How well do first-principles methods describe CH6ClN2NaO2 (Pmn21)?

Volume. In the lab it is 11.08 Å³/atom (117 K, diffraction). Calculations give 10.7 Å³/atom with r2SCAN+rVV10.